Calculated properties

Calculations on orthorhombic AlGa2Mg [Pnma, No. 62] with PBEsol yield a volume of 18.0 Å³ per atom.
When AlN (P63mc) is measured, the volume is 10.43 Å³/atom (diffraction). Calculations on wurtzite AlN [P63mc] with HSE06 yield a volume of 10.4 Å³ per atom.
With r²SCAN, we obtain for Sc2Pt2Sn [P4/mbm] a volume of 19.0 Å³ per atom.
With r²SCAN, we obtain for orthorhombic InS2Se2Ta2 [Imm2, No. 44] a volume of 23.1 Å³ per atom.
Calculations on Cs2Mg3SnP4 [Cm] with r²SCAN yield a volume of 28.1 Å³ per atom.
With r²SCAN+U, we obtain for tetragonal Mo2O4Sr [I41/amd, No. 141] a volume of 14.5 Å³ per atom.
Calculations on Cu2SnSeS2 [Cc] with r²SCAN+rVV10 yield a volume of 20.7 Å³ per atom.
With r²SCAN+U, we obtain for triclinic BiCa16Mo15O48 [P1, No. 1] a volume of 12.2 Å³ per atom.
Calculations on monoclinic BaI2·2H2O [C2/c, No. 15] with HSE06 yield a volume of 19.1 Å³ per atom.
Calculations on cubic Sb31Sc32Zn [Im-3m, No. 229] (spin polarization neglected) with r²SCAN yield a volume of 23.7 Å³ per atom.
With r²SCAN, we obtain for triclinic Al9KMg4O36Si9 [P1, No. 1] a volume of 13.2 Å³ per atom.
Calculations on K2GeTe5 [I4/mcm] with r²SCAN+rVV10 yield a volume of 33.4 Å³ per atom.
With r²SCAN, we obtain for MgZrBi [P4/nmm] a volume of 23.9 Å³ per atom.
Calculations on Li2Mg [C2/m] with r²SCAN+rVV10 yield a volume of 20.5 Å³ per atom.
Calculations on trigonal Ge2Se3 [P-31m, No. 162] with optB86b-vdW yield a volume of 27.6 Å³ per atom.
Calculations on tetragonal Ca8Y [I4/mmm, No. 139] with PBEsol yield a volume of 39.3 Å³ per atom.
Calculations on cubic Ac2InTl [Fm-3m, No. 225] with r²SCAN yield a volume of 34.9 Å³ per atom.
With r²SCAN+rVV10, we obtain for monoclinic Ag2CdSSe3Sn [Pc, No. 7] a volume of 26.7 Å³ per atom.
Calculations on orthorhombic ordered Ba0.5Ca0.5TiO3 [Amm2, No. 38] with r²SCAN yield a volume of 12.7 Å³ per atom.
As measured, AgPSr (P63/mmc) has a volume of 23.09 Å³/atom (diffraction). Calculations on hexagonal AgPSr [P63/mmc, No. 194] with r²SCAN yield a volume of 23.3 Å³ per atom.
Calculations on Ta4V9 [R-3m] with r²SCAN yield a volume of 14.9 Å³ per atom.
Calculations on orthorhombic ordered Mg0.5Hg0.5Se [Pmn21, No. 31] with r²SCAN+rVV10 yield a volume of 27.4 Å³ per atom.
With r²SCAN, we obtain for monoclinic BaCl5Y [C2/c, No. 15] a volume of 25.8 Å³ per atom.
Calculations on monoclinic ordered AgInTe0.5Se1.5 [C2, No. 5] with r²SCAN yield a volume of 29.5 Å³ per atom.
Calculations on rhombohedral AgS2Y [R3m, No. 160] with r²SCAN+rVV10 yield a volume of 23.4 Å³ per atom.
With r²SCAN+rVV10, we obtain for Zn2GaO2N [P63mc] a volume of 11.6 Å³ per atom.
In experiments on B4Li6O12Zn3 (P-1), the volume is 10.04 Å³/atom (296 K, diffraction). With r²SCAN, we obtain for triclinic B4Li6O12Zn3 [P-1, No. 2] a volume of 9.9 Å³ per atom.
Calculations on triclinic ordered Ba0.125Ca0.875NbO4 [P1, No. 1] with r²SCAN yield a volume of 14.5 Å³ per atom.
Experiment gives Ni2Si2Zr (I4/mmm) a volume of 13.61 Å³/atom (diffraction). With r²SCAN, we obtain for tetragonal Ni2Si2Zr [I4/mmm, No. 139] a volume of 13.6 Å³ per atom.
Experiment gives RhSc6Te2 (P-62m) a volume of 22.00 Å³/atom (diffraction). With r²SCAN+rVV10, we obtain for hexagonal RhSc6Te2 [P-62m, No. 189] a volume of 21.8 Å³ per atom.
Calculations on monoclinic Cu3Li4Mn5O16 [Cm, No. 8] with r²SCAN yield a volume of 9.3 Å³ per atom.
With r²SCAN, we obtain for tetragonal CuInSiTe4 [I-4, No. 82] a volume of 31.7 Å³ per atom.